Within DFT-PBEsol, rhombohedral ordered PbS$_{0.5}$Te$_{0.5}$ [R$\bar{3}$m, no. 166] (+0.5% biaxial strain in the (11-20) plane) is found to have an a of 4.372 Å, a cell length c of 21.42 Å, a ρ of 8.101 g/cm³, an average nearest-neighbor distance ⟨d$_{NN}$⟩ of 3.032 Å, a shortest Te nearest-neighbour distance of 3.195 Å and a distance from tellurium to the furthest atom in its first coordination sphere of 3.204 Å. Sn3GeO8 [P2] (-1% uniaxial strain along [010]) was studied in DFT-PBEsol, where its a equals 4.673 Å, its cell parameter along the b axis equals 5.596 Å, its cell length c equals 5.147 Å, its ρ equals 6.870 g/cm³, its average nearest-neighbor distance ⟨d$_{NN}$⟩ equals 1.962 Å and its shortest O nearest-neighbour distance equals 1.883 Å. In experiments on LuH2 (Fm-3m), a = 5.033 Å (cubic fluorite-type, powder) and the density is 9.22 g/cm³ (fluorite). fluorite-type lutetium dihydride [Fm$\bar{3}$m, no. 225] was studied in DFT-r2SCAN, where its a equals 4.993 Å, its ρ equals 9.445 g/cm³ and its average nearest-neighbor distance ⟨d$_{NN}$⟩ equals 2.162 Å. trigonal LiAgB$_{2}$Si$_{2}$ [P$\bar{3}$m1, no. 164] (at 1.5 GPa) was studied in DFT-PBE, where its a equals 3.420 Å, its cell length c equals 7.885 Å, its ρ equals 4.004 g/cm³, its average nearest-neighbor distance ⟨d$_{NN}$⟩ equals 2.237 Å, its shortest Ag nearest-neighbour distance equals 2.857 Å and its distance from silver to the furthest atom in its first coordination sphere equals 2.929 Å. trigonal Ag$_{2}$Mn$_{3}$VO$_{8}$ [P31c, no. 159] was studied in PBE+U, where its a equals 6.311 Å and its cell length c equals 9.857 Å. Within DFT-PBE, tetragonal HfTiZr$_{2}$O$_{8}$ [I$\bar{4}$2m, no. 121] is found to have an a of 5.062 Å, a cell length c of 10.51 Å, a ρ of 6.618 g/cm³, an average nearest-neighbor distance ⟨d$_{NN}$⟩ of 1.990 Å, a shortest O nearest-neighbour distance of 1.863 Å and a distance from oxygen to the furthest atom in its first coordination sphere of 2.213 Å. Experiment gives Pr2MnNiO6 (P21/c) a = 5.446, b = 5.469 Å (X-ray diffraction, on the paper's own axes). Within PBE+U, Pr2MnNiO6 [P21/c] is found to have an a of 5.484 Å, a cell parameter along the b axis of 5.573 Å, a cell length c of 9.517 Å and a conventional-cell β of 125.1 deg. Within DFT-PBEsol, trigonal Mo$_{2}$IrCo [P3m1, no. 156] (-0.5% biaxial strain in the (0001) plane) is found to have an a of 2.696 Å, a cell length c of 8.754 Å, a ρ of 13.35 g/cm³, an average nearest-neighbor distance ⟨d$_{NN}$⟩ of 2.592 Å, a shortest Ir nearest-neighbour distance of 2.605 Å and a distance from iridium to the furthest atom in its first coordination sphere of 2.696 Å. Within DFT-r2SCAN, monoclinic HfTiGe$_{2}$Si$_{2}$ [C2, no. 5] (-0.8% uniaxial strain along [001]) is found to have an a of 5.014 Å, a cell parameter along the b axis of 8.616 Å, a cell length c of 5.033 Å, a ρ of 7.488 g/cm³, an average nearest-neighbor distance ⟨d$_{NN}$⟩ of 2.614 Å and a shortest Ti nearest-neighbour distance of 2.636 Å. Within PBE+U, orthorhombic BaMnSe$_{2}$O$_{7}$ [Ama2, no. 40] is found to have an a of 5.435 Å, a cell parameter along the b axis of 15.25 Å and a cell length c of 7.665 Å. rhombohedral Hf$_{3}$Nb$_{2}$N$_{5}$ [R$\bar{3}$m, no. 166] (at 3 GPa) was studied in DFT (LDA), where its a equals 3.117 Å, its cell length c equals 38.20 Å, its ρ equals 12.27 g/cm³, its average nearest-neighbor distance ⟨d$_{NN}$⟩ equals 2.195 Å and its mean distance d$_{avg}$ of the 6 nearest atoms from the Hf site equals 2.200 Å. tetragonal LaLuAl$_{2}$O$_{6}$ [I$\bar{4}$2m, no. 121] was studied in DFT-PBE, where its a equals 5.306 Å, its cell length c equals 7.578 Å, its ρ equals 7.221 g/cm³, its average nearest-neighbor distance ⟨d$_{NN}$⟩ equals 2.007 Å, its shortest La nearest-neighbour distance equals 2.491 Å and its distance from lanthanum to the furthest atom in its first coordination sphere equals 2.895 Å.